Computed values

## Cu3CaGe4O12 (Im-3, no. 204)
HSE06 results
lattice constant a: 7.211 Å
density: 6.317 g/cm³
mean distance to the nearest neighbour: 1.940 Å
mean distance from Ge to its 6 nearest neighbours: 1.898 Å
observed: a = 7.209 Å (295 K, powder X-ray diffraction)